Q: What does r2SCAN meta-GGA give for Zn₃CaAs₃ (space group P6₃/mmc, no. 194)?
A: The volume is 21.6 Å³/atom.

Task: estimate the DD-RSH-CAM with spin-orbit coupling result for Hf₃CO₄ (space group R3̄m, no. 166).
Answer: calculated excess of the least direct gap over the band gap by DD-RSH-CAM 0.80 eV

Q: What does HSE06 hybrid DFT give for BAs (space group P63mc)?
A: The calculated least direct gap is 3.28 eV and the calculated band gap with spin-orbit coupling is 1.83 eV.
Measurements on BAs (cubic, F-43m) find a band gap of 1.81 eV. Measurements on BAs (zinc blende, F-43m) find a smallest direct gap of 4.12 eV (300 K, spectroscopic ellipsometry).

Q: What does vdW-DF3-opt2 give for RuW18S35 (space group P3m1) (remark: the magnetic order is undecided)?
A: The magnetic moment is 0.04 μB/atom.

Task: estimate the r2SCAN meta-GGA result for Sn₂Co₁₂K₃As₃₄ (space group C2/m, no. 12) (remark: the magnetic order is undecided).
Answer: largest atomic moment 0.12 μB, magnetisation 0.01 T and size of the spin polarisation at Fermi level 51 %

Task: estimate the r2SCAN meta-GGA result for K₂CaH₄F₈ (space group P4/nnc, no. 126).
Answer: shear modulus 15 GPa and Young's modulus 40 GPa

Task: estimate the r2SCAN meta-GGA result for ScLu₃O₆ (space group R3̄, no. 148).
Answer: formation energy -3.86 eV/atom

Q: What does r2SCAN meta-GGA give for the (110) Ag₉Mg₅ surface (space group P4/mmm, no. 123)?
A: The work function is 4.19 eV.